- Ga3PBiSb [Cm]: MACE-MPA-0 (machine-learned potential) V/N 27 Å³ per atom
- orthorhombic Ag2Na3F5 [Immm, orthorhombic], [001] axis strained uniaxially by -1%: DFT-PBE V/N 14 Å³ per atom
- tetragonal ordered Sr0.5Ca0.5Zr0.5Ti0.5O3 [P4/n, tetragonal], [110] axis strained uniaxially by -1.2%: DFT-PBE E_strained − E_unstrained 1.535 meV atom⁻¹, uniaxial normal stress (compression negative) -3.005 GPa
- HgIn2S4 [P-42m]: DFT-PBE Voigt–Reuss–Hill shear modulus 16.46 GPa, polycrystalline Young's modulus (Hill) 42.04 GPa, single-crystal elastic constant C11 46.16 GPa, single-crystal elastic constant C12 30.82 GPa, single-crystal elastic constant C13 22.49 GPa
- orthorhombic Zn6SeSTe4 [C222, orthorhombic]: HSE06@PBE theoretical band gap 1.9 eV
- Ga2InN3 [P-3m1]: DFT (LDA) effective mass of electrons 0.22 m₀
- trigonal Al2InSb3 [P3m1, trigonal], +1.5% [1-100] uniaxial strain, lateral dimensions fixed: AM05 theoretical lowest direct band-gap energy E_dir 0.286 eV
- monoclinic ordered Ta1.6Nb0.4C [C2/m, monoclinic], [100] axis strained uniaxially by +4.5%: PET-OMat-S (machine-learned potential) E_strained − E_unstrained 20.97 meV atom⁻¹, uniaxial normal stress (compression negative) 7.997 GPa
- 2H-SiC [P6_3mc, hexagonal], [1-100] axis strained uniaxially by -2%: DFT-PBE V/N 10 Å³ per atom; vs measured: unstrained SiC (P63mc): volume 10.34 Å³/atom (diffraction)
- tetragonal Al6Cu2Pt [I4/mmm, tetragonal], under 3 GPa: PET-MAD-S 1.6 (machine-learned potential) V/N 16 Å³ per atom
- tetragonal Al2NiTa [I-4m2, tetragonal], [110] axis strained uniaxially by +2%: PET-MAD-S 1.6 (machine-learned potential) E_strained − E_unstrained 5.455 meV atom⁻¹, uniaxial normal stress (compression negative) 5.780 GPa
- ZnP2O6 [Cc]: HSEsol theoretical lowest direct band-gap energy E_dir 6.792 eV
- tetragonal Bi2SnTe4 [I-4m2, tetragonal], [001] axis strained uniaxially by +1%: DFT-PBE cell parameter a 6.320 Å, cell parameter along the c axis 12.70 Å, ρ 6.854 g/cm^3, average nearest-neighbor distance 3.157 Å, shortest Bi–neighbor distance in the first coordination shell 3.152 Å, first-shell Bi bond distance (max.) 3.163 Å; vs measured: unstrained Bi2SnTe4 (trigonal, R-3m): density 7.49 g/cm³ (calculated from lattice parameters)
- monoclinic Co3TaTi2 [Cm, monoclinic], [001] axis strained uniaxially by -2.4%: DFT-r2SCAN V/N 13 Å³ per atom
- monoclinic ordered PtGe0.125Si0.875 [Pm, monoclinic], +3% equibiaxial strain in (100): DFT-PBEsol average DOS within approximately ±0.4 eV of the Fermi level 0.289 states/eV per atom, E_strained − E_unstrained 22.70 meV atom⁻¹, mean in-plane stress σ∥ (positive = tensile) 7.793 GPa
- cubic RbPbBr3 [Pm-3m]: DFT-r2SCAN (remark: without LO-TO splitting) ω_max(Γ) 97 1/cm
- tetragonal ordered Hf0.5Zr0.5Ge0.5Si0.5O4 [I-4, tetragonal], [001] axis strained uniaxially by -0.8%: DFT-PBEsol theoretical band gap 4.3 eV
- monoclinic VTaS5 [Pm, monoclinic]: SCAN magnetization M 0.0 μB/atom
- orthorhombic ordered Ta0.75Nb0.25C [Cmmm, orthorhombic]: MACE-MPA-0 (machine-learned potential) V/N 11 Å³ per atom
- W6PtAl [Pm-3]: r²SCAN+rVV10 average DOS within approximately ±0.2 eV of the Fermi level 0.390 states/eV per atom
- orthorhombic LaSO [Cmce, orthorhombic], [100] axis strained uniaxially by +0.75%: r²SCAN0 theoretical lowest direct band-gap energy E_dir 4.088 eV
- Ca3ZnO4 [P4/mmm], on the lattice of Ca3CdO4: DFT-PBEsol (remark: without LO-TO splitting) ω_max(Γ) 563 1/cm
- monoclinic Ga2SrAs2 [P2_1/c, monoclinic]: TASK theoretical lowest direct band-gap energy E_dir 2.167 eV
- rhombohedral BiSbS3 [R3m, rhombohedral], [1-100] axis strained uniaxially by +3%: vdW-DF-cx V/N 25 Å³ per atom
- orthorhombic MgBaTe2O7 [Ama2, orthorhombic], [100] axis strained uniaxially by +3%: DFT-r2SCAN theoretical lowest direct band-gap energy E_dir 2.611 eV
- chalcopyrite ZnSiAs2: GLLB-SC mh* (harmonic average over directions) 0.208 m₀
- tetragonal Lu2MgO4 [I4/mmm, tetragonal], under 1.5 GPa: MACE-MPA-0+D3(BJ) (machine-learned potential) lowest optical-branch frequency at the BZ center (negative for an imaginary mode) -118.3 1/cm
- monoclinic W2GaCuO8 [C2/c, monoclinic], -2% equibiaxial strain in (100): PBE0 theoretical band gap 2.4 eV
- monoclinic ordered Ge0.5Si0.5O2 [C2, monoclinic]: DFT-PBEsol ρ 2.914 g/cm^3, average nearest-neighbor distance 1.650 Å, cell parameter a 4.986 Å, unit cell dimension b 8.910 Å, cell parameter along the c axis 8.454 Å, angle β between the conventional lattice vectors a and c 91.39 deg
- rhombohedral NiCoFe2 [R-3m, rhombohedral]: DFT-PBEsol theoretical band gap 0.0 eV
- SnGeC2 [Cm], +1% biaxial strain in the (001) plane: TASK mh* (harmonic average over directions) 0.352 m₀
- Cd3SeTe2 [I-4m2]: DFT-PBE Voigt–Reuss–Hill shear modulus 12.86 GPa, polycrystalline Young's modulus (Hill) 34.83 GPa, single-crystal elastic constant C11 60.63 GPa, single-crystal elastic constant C12 23.53 GPa, single-crystal elastic constant C13 34.78 GPa